{"compound": "Zn₃Ba₂S₅", "space_group": "Cmmm", "method": "hybrid DFT (HSE06)", "volume [Å³/atom]": 25.4}
{"compound": "MnLaSbO₆", "space_group": "P312", "method": "hybrid DFT (HSE06)", "volume [Å³/atom]": 13.1}
{"compound": "Pb₂FeNaO₆", "space_group": "R3", "method": "optPBE-vdW", "remark": "doubtful", "volume [Å³/atom]": 13.1}
{"compound": "Al₅NPAs₃", "space_group": "Cm", "method": "DFT (LDA)", "volume [Å³/atom]": 18.7}
{"compound": "Ca3GeO5", "space_group": "P-43m", "method": "DFT (PBEsol)", "volume [Å³/atom]": 14.2}
{"compound": "HgZr₅", "space_group": "P4/mmm", "method": "MS-PBEl", "volume [Å³/atom]": 22.6}
{"compound": "lithium hydride (LiH)", "space_group": "R3m", "system": "-4.5% biaxial strain in the (0001) plane", "method": "BEEF-vdW", "volume [Å³/atom]": 7.4, "expt.": "unstrained LiH (Fm-3m): volume 8.45 Å³/atom (diffraction)"}
{"compound": "In₂B₂P₃As", "space_group": "P-4m2", "method": "DFT (PBEsol)", "volume [Å³/atom]": 18.0}
{"compound": "VNbZr₂N₄", "space_group": "Pmm2", "method": "r²SCAN+rVV10", "volume [Å³/atom]": 10.9}
{"compound": "NbTiN", "space_group": "P4/nmm", "method": "SevenNet-l3i5 (machine-learned potential)", "volume [Å³/atom]": 13.0}
{"compound": "Fe₂Y₂CSi₂", "space_group": "C2/m", "system": "at 6 GPa", "method": "r²SCAN+SOC", "volume [Å³/atom]": 14.7}
{"compound": "Au₅AgTi₂", "space_group": "Cmmm", "method": "DFT (r2SCAN)", "volume [Å³/atom]": 17.0}
{"compound": "Ti₂HfSc₃P₆", "space_group": "C2/m", "method": "PET-OMAD-S (machine-learned potential)", "volume [Å³/atom]": 16.8}
{"compound": "SrCaSn3O8", "space_group": "Cm", "method": "r²SCAN+rVV10", "volume [Å³/atom]": 14.2}
{"compound": "Zn₂Mg₂S₃Te", "space_group": "R3m", "system": "+1.5% biaxial strain in the (0001) plane", "method": "PBEsol+D3(BJ)", "volume [Å³/atom]": 22.8}
{"compound": "Al₃Ga₂Ti", "space_group": "P-4m2", "method": "hybrid DFT (HSE06)", "volume [Å³/atom]": 16.8}
{"compound": "Mg2Sb3As", "space_group": "C2", "method": "OFR2", "volume [Å³/atom]": 28.4}
{"compound": "CsAu", "space_group": "Fm-3m", "method": "DFT (r2SCAN)", "volume [Å³/atom]": 48.2, "expt.": "CsAu (Pm-3m): volume 38.60 Å³/atom (293 K, diffraction)"}
{"compound": "GaZr₂", "space_group": "I4/mcm", "method": "PET-MAD-S 1.6 (machine-learned potential)", "volume [Å³/atom]": 20.6, "expt.": "volume 20.39 Å³/atom (diffraction)"}
{"compound": "CdCa₂Si", "space_group": "Fm-3m", "method": "vdW-DF-cx", "volume [Å³/atom]": 24.2}
{"compound": "RuLaAsO", "space_group": "P4/nmm", "method": "MACE-MPA-0 (machine-learned potential)", "volume [Å³/atom]": 17.7}
{"compound": "Y₂C₃N₆", "space_group": "C2/m", "method": "WC", "volume [Å³/atom]": 12.5}
{"compound": "BaSrPdGa", "space_group": "R3m", "system": "at 2 GPa", "method": "DFT (r2SCAN)", "volume [Å³/atom]": 33.6}
{"compound": "In₅N₃P₂", "space_group": "R-3m", "method": "hybrid DFT (HSE06)", "volume [Å³/atom]": 15.5}